* Y2Sb [P4/nmm]: vdW-DF-cx mean density of states in a window of roughly ±0.2 eV centred on EF 0.796 states/eV per atom
* tetragonal CuSb4Sn2Zn [I-4, #82], at a pressure of 4.5 GPa: PET-OMat-S (machine-learned potential) lowest zone-center optical phonon frequency (negative if imaginary) 23.82 cm⁻¹
* MgLaNi2P2 [P-3m1]: DFT (LDA) enthalpy of formation -1.0 eV/atom
* InAl2P3 [I-4m2], at 4 GPa: DFT-HSE06 theoretical VBM–CBM gap 2.2 eV
* orthorhombic PbS4Sn3 [Cmmm, #65]: WC highest zone-center phonon frequency of the computed cell 236.7 cm⁻¹
* monoclinic AlGaTe3 [P21/m, #11]: rVV10 enthalpy of formation -0.3 eV/atom
* tetragonal AgHf2In [P4/mmm, #123]: WC mean density of states in a window of roughly ±0.2 eV centred on EF 0.731 states/eV per atom, Fermi-surface average of vF 3.998 10⁵ m/s
* M'-LuTaO4 [P2/c]: DFT-PBEsol mean atomic volume 12 Å³/atom [experiment: volume 11.92 Å³/atom (diffraction)]
* hexagonal dihafnium sulfide (Hf2S) [P63/mmc, #194]: MACE-MPA-0 (machine-learned potential) (remark: without LO-TO splitting) highest-frequency Γ mode without LO–TO splitting 277 cm⁻¹
* monoclinic HSeTeY [Pm, #6]: rVV10 (remark: without LO-TO splitting) highest-frequency Γ mode without LO–TO splitting 2239 cm⁻¹
* tetragonal AsBSi2 [I-42d, #122]: DFT (LDA) elastic stiffness constant C44 106.0 GPa, Hill-averaged Poisson ratio 0.202, HV (empirical estimate) 13.03 GPa, polycrystalline longitudinal sound velocity 7.888 km/s, S-wave velocity of the polycrystalline material 4.818 km/s, θD^el 630.7 K
* HP-bismuth(III) oxide [P31c, #159]: DFT-HSE06 theoretical VBM–CBM gap 2.7 eV [experiment: Bi2O3 (phase not stated): band gap 2.8 eV (n-type electrode)]
* tetragonal Cs2I4Se [I4/mmm, #139], (001)-plane biaxial strain: -1.5%: DFT (LDA) E_strain 1.516 meV atom⁻¹, average in-plane stress (tensile positive) -0.337 GPa
* Ba2Cl5 [Ibam]: PET-MAD-S 1.6 (machine-learned potential) mean atomic volume 28 Å³/atom
* SnSi2Ge3N8 [Pm]: DFT (LDA) average electron effective mass 0.35 m_e
* tetragonal CGe13 [I-4m2, #119]: vdW-DF2 theoretical VBM–CBM gap 0.0 eV
* cubic MnNi7 [Fm-3m, #225], (001)-plane biaxial strain: -1.5%: DFT (LDA) net magnetization 0.9 μB per atom
* orthorhombic InLaN5Sc3 [Imm2, #44]: DFT-HSE06 theoretical smallest direct gap 1.063 eV
* monoclinic CrO6Pb2Sb [C2/m, #12]: optPBE-vdW (remark: doubtful) orientationally averaged effective hole mass (harmonic average) 1.889 m_e
* cubic Cu3In [Pm-3m, #221]: HSEsol (remark: without LO-TO splitting) highest-frequency Γ mode without LO–TO splitting 208 cm⁻¹
* Na2ThSnS4 [P2/m]: DFT-HSE06 enthalpy of formation -1.4 eV/atom
* cubic indium(III) nitride (InN) [F-43m, #216], (001)-plane biaxial strain: -1.2%: DFT-PBEsol lowest zone-center optical phonon frequency (negative if imaginary) 452.7 cm⁻¹, average κL at room temperature 117.4 W m-1 K-1, in-plane (⊥ c) lattice thermal conductivity at room temperature 114.2 W m-1 K-1, phonon thermal conductivity along the c-axis at room temperature 123.7 W m-1 K-1, average κL at room temperature (isotopically pure) 118.8 W m-1 K-1 [experiment: unstrained InN (P63mc): thermal conductivity 120 W/(m K) (295 K), thermal conductivity 1.2 W/(cm K); unstrained InN (wurtzite, P63mc): thermal conductivity 1 W/(cm K) (300 K)]
* MoB3 [R-3m], +1.6% biaxial strain in the (0001) plane: PBEsol+DMFT largest screened d-shell local moment in the paramagnetic phase 0.060 μB, max. d-shell μ_inst 1.716 μB, quasiparticle mass renormalization 1.045
* tetragonal Al5As2Sb3 [I-4m2, #119]: revTPSS theoretical VBM–CBM gap 1.1 eV